DFT results

PbAcI in P-3m1 by vdW-DF-cx → density 7.64 g/cm³, energy above competing phases 178 meV/atom, states at Fermi level 0.38 per eV per atom
Gadox (gadolinium oxysulfide) by r2SCAN meta-GGA → energy of formation -3.4 eV per atom [observed: formation enthalpy = -1744 kJ/mol (powder, average of compiled experimental values)]
Ru: the Ru(0001) surface with 1 F and 2 H added, structure 67cc13 by our DFT code (PBEsol) → energy from the start -3.62 eV
orthorhombic CrO5Si in Cmc2_1 by HSE06 hybrid DFT → calculated least direct gap 4.21 eV
GaIn3P2As2 on AlGa3As2Sb2 at −0.2% strain, cation first by VASP (PBE) (remark: positive if it keeps its carrier in the second material) → valence band offset 0.420 eV, conduction band offset -0.221 eV
tetragonal B4Ir4La in P4_2/n, hydrogen interstitial by r2SCAN meta-GGA → binding energy of one added H atom -0.76 eV, volume that one added H atom takes up 3.1 Å³, change of the cell's net moment with one H atom added 0.00 μB
calcite lutetium borate by r²SCAN+rVV10 → energy of formation -3.4 eV per atom
BaAg2GeS4 in I-42m, (001) surface by band alignment in G0W0 (on r²SCAN's bands) → ionisation energy by G0W0 5.70 eV, electron affinity by G0W0 at the most stable face 3.98 eV
orthorhombic AuCa3 in Pnma by GGA-PBE → volume 33 Å³ per atom [observed: volume = 33.03 Å³/atom (diffraction)]
Pt3Sn/Ru/Pt(111) at −2% strain, 100 °C by our DFT code (PBE) → d-band centre -2.90 eV, lowest exchange energy with the second layer 0.55 eV, CO adsorption energy -1.03 eV, C-O stretch of atop CO 2059 cm⁻¹, CO coverage 0.25 ML
NaHS in P21/m by r²SCAN+rVV10 → energy of formation -0.8 eV per atom [observed: NaHS (R-3m): formation enthalpy = -56.5 kcal/mol (298 K)]
Pt2Si in Pnma, (210) surface by r2SCAN meta-GGA → surface energy 1.3 J/m²
trigonal BaN3Th2(0001) in P-3m1, another cut by GGA-PBE → surface energy 0.8 J/m²
orthorhombic GeNiSb in Pca2_1 by r2SCAN meta-GGA → volume 18 Å³ per atom
tetragonal MoO10P2Ta in P4/n by r2SCAN meta-GGA → energy of formation -2.5 eV per atom
cubic LaMgNi4(100) in F-43m by r²SCAN+rVV10 → surface energy 1.6 J/m²
ThNi4In in F-43m, (100) surface by RPBE → adsorption energy of O by RPBE -0.53 eV
cubic PbCl2 (lead chloride) in Fm-3m by r2SCAN meta-GGA → volume 29 Å³ per atom [observed: PbCl2 (Pnma): volume = 25.91 Å³/atom (diffraction)]
TiN: the TiN(001) surface with 3 O added, structure 70cd46 by r2SCAN meta-GGA → energy from the start -1.15 eV
orthorhombic Ni3RbS3 in Fmmm by GGA-PBE → net moment 0.0 μB per atom
rhombohedral AsBeNTh in R-3m by HSE06+D3 → energy of formation -1.2 eV per atom
tetragonal Ga4Re5Si6 in P4/n by r2SCAN meta-GGA → volume 13 Å³ per atom
orthorhombic potassium magnesium chloride by r²SCAN+rVV10 → energy of formation -2.3 eV per atom
orthorhombic AsLa3S3 in Pnma by r²SCAN+rVV10 → net moment 0.0 μB per atom